DFT results

crystal  space group  case  functional  remark  calculated electronic band gap [eV]  measured
monoclinic Lu₂LaYB₁₆  Pm, #6  -  PBEsol  -  0.0  -
rhombohedral BiSbSTe₂  R3m, #160  sheet, layer count 1  HSE03  -  1.6  -
beta-NaAlO₂  -  -  HSE06@PBE  -  5.4  -
CdO  -  (10-10) film, about 12 Å thick  vdW-DF-C09  -  0.3  -
alpha-cristobalite-like CO2  P41212  (100) surface, 6.0 Å film  HSE06@PBE  -  6.9  -
cubic RbF  Fm3̄m, #225  -  RPBE  -  6.4  band gap 10.4 eV
MgSiO3  C2/m  -  WC  -  4.5  MgSiO3 (enstatite, Pbca): band gap 8.8 eV (300 K, normal-incidence specular reflectance)
BiSc₃Se₂Te₂S₂  -  sheet  PBEsol0  -  2.1  -
hexagonal SiC  P6̄m2, #187  -  GFN1-xTB (tight binding)  -  1.4  SiC (4H polytype, P63mc): band gap 3.26 eV
GaN(101̄0) surface  -  d_slab = 11.2 Å  HSE06@PBE  -  2.6  bulk GaN (2H, P63mc): band gap 3.39 eV (300 K)
orthorhombic-I HfO2  Pbca  -  LDA  -  4.0  HfO2 (monoclinic, P21/c): band gap 5.7 eV
trigonal CsTlTiF₆  P3m1, #156  -  GW (G₀W₀@PBE)  -  7.8  -
tetragonal YInN₂(001) surface  I4₁/amd, #141  d_slab = 9.3 Å  HSE06  doubtful: the step to a band edge, which was taken from another method's bands, may not hold here  0.7  -
hcp Li(0001) surface  P6₃/mmc, #194  d_slab = 15.0 Å  PBEsol  -  0.0  bulk Li (bcc, Im-3m): band gap 0 eV (a metal, no gap)
monoclinic In₂Ga₃Sc₃N₈  Pm, #6  -  HSE06  -  2.4  -
Sc2CSe  R-3m  (11-20) surface, 3.5 Å film  revPBE  -  1.6  -